Simulation summary

Crystal; Space group; System; Method; Atomic volume [Å³ per atom]; lab value
hexagonal PdTe; -; +1.2% biaxial strain in the (10-10) plane; PBEsol; 21; unstrained PdTe (P63/mmc): volume 21.17 Å³/atom (diffraction)
full-Heusler Co2MnSi; -; -1% biaxial strain in the (001) plane; r2SCAN; 11; unstrained Co2MnSi (Fm-3m): volume 11.09 Å³/atom (diffraction)
La-Cu-Al-Ga compound LaCuAl2Ga; No. 107; -1.5% biaxial strain in the (001) plane; PBEsol+D3(BJ); 18; -
Li3Na3TePo2; No. 44; +2.25% uniaxial strain along [001]; PBEsol; 29; -
InGa3N3As; Cm; -; HISS; 14; -
hafnium tin oxide HfSnO4; No. 14; -; PET-OMat-S (machine-learned potential); 13; -
ScMgAu2; P4/mmm; -; MS-B86bl; 19; -
SbSe5; No. 10; -; r²SCAN-L; 26; -